DFT results

Formula; Space group; System; Method; Remark; Calculated lowest direct bandgap [eV]; lab value
chalcopyrite MgGeP₂ (110); -; 8.2 Å slab; PBEsol; -; 0.997; bulk MgGeP2 (sphalerite, F-43m): band gap = 2.0 eV
tetragonal YOI; P4/nmm; 2D sheet, number of layers: 3; LDA; -; 3.574; -
tetragonal ordered Mg₀.₂Cd₀.₈Se (100); I-4m2; 8.6 Å slab; PBEsol; -; 1.519; -
orthorhombic BaCsI₃; Pnma; -; PBE0@PBE; -; 5.505; -
CuPt-ordered GaAlAs2; R3m; (11-20) surface, 10.2 Å film; HSE06@PBE; -; 1.657; -
BN; F-43m; (110) surface, 6.4 Å film; HSEsol; -; 3.941; BN (hexagonal (layered), P63/mmc): smallest direct gap = 6.42 eV (film, 300 K, photocurrent excitation spectroscopy)
CdMgSSe; P3m1; (11-20) surface, 8.3 Å film; PBEsol; -; 2.301; -
monoclinic SnGe₂Te₃; Cm; -; HSE03; -; 0.462; -
Ge2SSe; Pmc21; -; rVV10; -; 1.264; Ge2SSe (alloy, Pnma): smallest direct gap = 1.38 eV (polarised absorption and photoreflectance)
wurtzite CdS (11-20); -; 4.2 Å slab; HSE06@PBE; -; 3.230; bulk CdS (P63mc): band gap = 2.5 eV (298 K)
zincblende AlAs; -; -; PBE+D3(BJ); -; 1.968; smallest direct gap = 3.02 eV (zincblende, 300 K)
herzenbergite (SnS); -; (010) slab, 4.0 Å slab; revPBE; -; 1.416; bulk SnS (Pnma): smallest direct gap = 1.23 eV (20 K, photoreflectance)
thortveitite-type In₂Si₂O₇ (110); -; 5.2 Å slab; PBE+D3; -; 1.865; -
Al3InN4; Cm; (010) surface, 8.0 Å film; vdW-DF-cx; -; 1.627; -
LaLuS3; P21/m; (100) surface, 13.7 Å film; PBE; -; 2.191; -
t-ZrO₂ (100); -; 3.6 Å slab; HSE06; -; 5.240; ZrO2 (tetragonal, P42/nmc): smallest direct gap = 5.87 eV (film, nanostructure, 5 nm layers in Al2O3 nanolaminate, Al2O3 absorption subtracted, optical transmission and reflection)
InS; P63/mmc; -; PBE+D3(BJ); -; 0.759; InS (orthorhombic, Pnnm): smallest direct gap = 2.58 eV (single crystal, 10 K, optical absorption)
YSc2In2N5; Imm2; (010) surface, 9.2 Å film; PBEsol0; -; 2.657; -
rhombohedral InBP₂ (11-20); R3m; 7.3 Å slab; r2SCAN; -; 1.032; -
rutile SnO₂ (001); P4₂/mnm; 6.4 Å slab; r2SCAN; -; 1.302; bulk SnO2 (P42/mnm): band gap = 3.5 eV (approximate)
monoclinic GaAl₂In₃P₃As₃; Cm; -; revPBE; -; 1.255; -
AlGaMgO4; R3m; -; SCAN; -; 3.303; -
monoclinic ordered W₀.₅Mo₀.₅Te₂; C2/m; -; rev-vdW-DF2; -; 0.946; -
cubic BiNa₃ (110); -; 10.7 Å slab; r2SCAN; doubtful: the gap is so narrow that the bands may be crossed or inverted; 0.134; BiNa3 (P63/mmc): band gap = 0.36 eV (film, 1 layer, 5 K, scanning tunnelling spectroscopy)
rhombohedral CdCl₂; R-3m; -; PBE+D4; -; 3.563; band gap = 6.4 eV (single crystal, near-normal-incidence reflectance)
tetragonal SnSe₂ (110); I-42d; 13.4 Å slab; HSE06@PBE; -; 2.061; bulk SnSe2 (P-3m1): smallest direct gap = 1.62 eV (optical measurement)
monoclinic AlGaInP₃ (010); Cm; 8.0 Å slab; PBE0@PBE; -; 2.996; -
trigonal AlGaNP (11-20); P3m1; 10.6 Å slab; HSE06; -; 1.223; -
InAs; -; slab model of the (110) surface, t ≈ 9 Å, outermost As atoms replaced with Sb; HSE06@PBE; -; 1.184; -
Si2GeSn; R3m; -; r2SCAN+rVV10; -; 0.171; -
wurtzite AlSb (10-10); -; 7.5 Å slab; PBEsol; -; 1.087; bulk AlSb (F-43m): smallest direct gap = 2.22 eV (300 K, optical)
PbS; -; (110) film, about 8 Å thick, with Ge for the outermost Pb; HSE06; -; 1.512; -